Calculated properties

crystal & symmetry & case & method & result & experimental value \\
\hline
Mg3Mn20B6 & Fm-3m & - & DFT-PBE & cell length a 10.70 angstrom & - \\
Zn$_{4}$Te$_{3}$S & P$\bar{4}$3m & -1.6% biaxial strain in the (001) plane & PET-OMAD-S (machine-learned potential) & cell volume per atom 25.3 Å3/atom & - \\
Co$_{2}$Pt$_{3}$PdNi$_{2}$ & Pmm2 & -3% biaxial strain in the (100) plane, other dimensions held & MACE-MPA-0 (machine-learned potential) & strain energy 40.67 meV per atom; ⟨σ$_{∥}$⟩ (tension positive) -17.46 GPa & - \\
15R-ZnS & R3m & +2.25% shear strain between [11-20] and [1-100] & DFT-PBEsol & hole effective mass (harmonic mean over directions) 0.442 m_0; strain energy 1.038 meV per atom; stress in shear 0.763 GPa & unstrained ZnS (phase not stated): hole mass = 0.58 m_e (300 K, zincblende and wurtzite not distinguished) \\
cubic LaAlO3 & Pm-3m & - & optB86b-vdW & minimum optical phonon frequency ω$_{min}$ at the Γ point (imaginary modes negative) 157.9 cm⁻¹ & - \\
w-BN & P63mc & +0.5% uniaxial strain along [0001] & PBE+D3(BJ) & cell volume per atom 5.9 Å3/atom & unstrained BN (F-43m): volume = 5.91 Å³/atom (diffraction) \\
VPtTe$_{4}$ & P2/m & -2.4% biaxial strain in the (001) plane & DFT-PBEsol & total magnetic moment per atom 0.27 Bohr magnetons per atom & - \\
Ta4NbC5 & I4/mmm & at 8 GPa & DFT-PBE & cell volume per atom 10.9 Å3/atom & - \\